How well do first-principles methods describe Li3B5O8(OH)2 (P41212)?

Volume: expt.: 8.54 Å³/atom (diffraction) | calculated: r²SCAN 8.45 Å³/atom